Calculated properties

* SrSi2-type BaSi2: r²SCAN compression modulus 57 GPa [experiment: BaSi2 (Pnma): bulk modulus 27.94 GPa (powder, high-pressure X-ray diffraction)]
* Ca4AgZn (P4/mmm): r²SCAN compression modulus 27 GPa